First-principles data

Crystal, Space group, System, Method, Volume [Å³/atom], observed
CdSSe4, Pmn21, -, rev-vdW-DF2, 32, -
LaLuMgO4, I4mm, under an applied pressure of 12 GPa, r²SCAN, 12, -
TiTaNiAl9, Fmm2, -, GGA-PBE, 16, -
CdF2, P3121, -, GGA-PBEsol, 13, CdF2 (Fm-3m): volume 13.03 Å³/atom (diffraction)
NaCl-type SbSc, -, -, LDA, 24, volume 25.14 Å³/atom (diffraction)
hexagonal La2O3, P-3m1, -, PET-MAD-S 1.6 (machine-learned potential), 16, La2O3 (Ia-3): volume 18.62 Å³/atom (diffraction)
EuPtSn, Pnma, -, PBE+U, 24, -
Hf2Ti3VN6, Cm, -, SevenNet-0 (machine-learned potential), 10, -
SSeSn, P2/m, -, r²SCAN+D3(BJ)-ATM, 25, -
ordered In0.75Ga0.25S, I-42m, -, r²SCAN, 25, -
ordered GeTe0.5Se0.5, Pmc21, -2.4% [100] uniaxial strain, rev-vdW-DF2, 26, -
ordered W0.5Mo0.5Te2, P21/m, +4.5% [100] uniaxial strain, PBE+D3(BJ), 25, -
Li5O5Sb, C2/m, -, PET-OMat-S (machine-learned potential), 10, volume 9.64 Å³/atom (diffraction)
zinc-blende InP, F-43m, -2% uniaxial strain along [111], GFN1-xTB (tight binding), 26, unstrained InP (F-43m): volume 25.27 Å³/atom (diffraction)
TiSi2O6, C2, -, GGA-PBE, 15, -
Al2MnO6Ti, R3, -, PET-OMat-S (machine-learned potential), 10, -